Computed values

We ran DFT-r2SCAN on AlPt<sub>12</sub>Fe<sub>3</sub> (space group P4/mmm, no. 123) (remark: not the ground state) and found that its volume per atom is 14.7 Å^3/atom.

We ran DFT-r2SCAN on NiCoTi<sub>2</sub>Si<sub>2</sub> (space group R3m, no. 160) and found that its bulk modulus B is 154 GPa.

We ran DFT-PBEsol on USbTe (space group I4/mmm, no. 139) and found that its volume per atom is 26.5 Å^3/atom. In the lab, USbTe (P4/nmm) shows a volume of 28.15 Å³/atom (diffraction).

When GaZnCu<sub>2</sub>Te<sub>4</sub> (space group Ama2, no. 40) is calculated with DFT (LDA) (remark: doubtful: it includes the strain energy of another functional's geometry), the ΔE relative to the I-42m configuration is 7.081 meV/atom.

We ran PET-OMat-S (machine-learned potential) on SrMgNiPdSi2 (space group P2/m) and found that its volume per atom is 18.7 Å^3/atom.

When Co<sub>2</sub>Zr (space group Fd-3m, no. 227) is calculated with DFT (LDA), the density of electronic states g(E) within roughly 0.2 eV on either side of the Fermi level is 1.225 states/eV per atom.

When Bi<sub>2</sub>SeTe<sub>2</sub> (space group R3m, no. 160) is calculated with rev-vdW-DF2, the theoretical band-gap energy is 0.26 eV. Experiment gives Bi2SeTe2 (kawazulite, rhombohedral tetradymite-type, R-3m) a band gap of 0.3 eV (single crystal, 295 K, infrared reflectance with Kramers-Kronig analysis).

We ran DFT-r2SCAN on CuBa<sub>2</sub>O<sub>3</sub> (space group Immm, no. 71) (-2.4% biaxial strain in the (001) plane) and found that its volume per atom is 16.5 Å^3/atom.

When Au<sub>3</sub>Sr<sub>4</sub>Sb (space group I4/mmm, no. 139) (+2% biaxial strain in the (001) plane, other dimensions held) is calculated with DFT-r2SCAN, the mean distance to the closest neighbouring atom is 3.351 Å, the smallest first-neighbour distance of antimony is 3.427 Å and the distance from Sb to its farthest first-shell neighbor is 3.427 Å.

We ran GFN1-xTB (tight binding) on Pt8Cu (space group I4/mmm) and found that its VRH shear modulus G is 15.12 GPa, its modulus of elasticity (Hill average) is 44.10 GPa, its stiffness matrix element C11 is 196.9 GPa, its stiffness matrix element C12 is 169.1 GPa, its stiffness matrix element C13 is 163.0 GPa and its stiffness matrix element C33 is 199.1 GPa.

When a sheet of NbWTe4 (+0.5% uniaxial strain in its plane, at right angles to a shortest lattice vector) is calculated with DFT-r2SCAN, the density of electronic states g(E) within roughly 0.2 eV on either side of the Fermi level is 0.595 states/eV per atom, the E(ε) − E(0) is 0.155 meV/atom and the uniaxial stress (tension positive) is 0.410 N/m.

We ran N12 on CuCo<sub>3</sub>Mo<sub>3</sub> (space group R3m, no. 160) (at 4 GPa) and found that its density of electronic states g(E) within roughly 0.2 eV on either side of the Fermi level is 1.114 states/eV per atom, its spin polarization near E<sub>F</sub> is -3.79 % and its largest local spin magnetic moment μ<sub>spin</sub> is 0.684 μ_B.

When Hg<sub>2</sub>BeSSe<sub>2</sub> (space group P3m1, no. 156) is calculated with DFT-r2SCAN, the calculated density is 8.348 g/cm3, the mean distance to the closest neighbouring atom is 2.651 Å, the unit cell dimension a is 3.761 Å, the cell length c is 9.746 Å and the average distance from the Be site to its 6 nearest neighbors is 2.502 Å.

We ran r2SCAN+rVV10 on ordered Ga<sub>2</sub>S<sub>0.5</sub>Se<sub>1.5</sub>Te (space group R3m, no. 160) and found that its density of electronic states g(E) within roughly 0.2 eV on either side of the Fermi level is 0.246 states/eV per atom.

We ran EAM (force field) on PtAg<sub>7</sub> (space group C2/m, no. 12) and found that its bulk modulus B is 112 GPa.

When BaMg2P2O8 (space group P-3) (-1% biaxial strain in the (0001) plane) is calculated with SevenNet-0 (machine-learned potential), the E(ε) − E(0) is 1.069 meV/atom and the mean in-plane normal stress in the tension-positive convention is -1.073 GPa.

We ran TPSS on BeCd3S4 (space group P-43m) and found that its formation enthalpy is -0.69 eV atom⁻¹.

We ran DFT (LDA) on ZrP<sub>2</sub>O<sub>6</sub>H<sub>2</sub> (space group P-3m1, no. 164) and found that its average electron effective mass is 0.97 m_0.

We ran DFT-PBEsol on Fe<sub>4</sub>As<sub>3</sub>PSe<sub>4</sub> (space group P-1, no. 2) (P-1 order with 50% unlike pairs) and found that its formation enthalpy is -0.44 eV atom⁻¹.

We ran GW (G₀W₀@r2SCAN) on Bi<sub>2</sub>Sb<sub>4</sub>SeTe<sub>8</sub> (space group Cm, no. 8) (+2.4% biaxial strain in the (001) plane) and found that its theoretical band-gap energy is 0.41 eV.

We ran DFT-HSE06 on PbSn2HgTe4 (space group P2/m) and found that its density of electronic states g(E) within roughly 0.4 eV on either side of the Fermi level is 0.259 states/eV per atom.

We ran DFT-r2SCAN on LuYO<sub>3</sub> (space group Pnma, no. 62) (-1.5% biaxial strain in the (100) plane) and found that its average electron effective mass is 1.47 m_0.

When Ag<sub>2</sub>CaGe<sub>2</sub> (space group I4/mmm, no. 139) (+4.5% biaxial strain in the (001) plane) is calculated with PET-OMAD-S (machine-learned potential), the volume per atom is 20.7 Å^3/atom. In the lab, unstrained Ag2CaGe2 (I4/mmm) shows a volume of 20.49 Å³/atom (diffraction).

When Al<sub>2</sub>Ga<sub>2</sub>Lu (space group I4/mmm, no. 139) (-1% biaxial strain in the (001) plane) is calculated with DFT-r2SCAN, the E(ε) − E(0) is 1.947 meV/atom and the mean in-plane normal stress in the tension-positive convention is -1.598 GPa.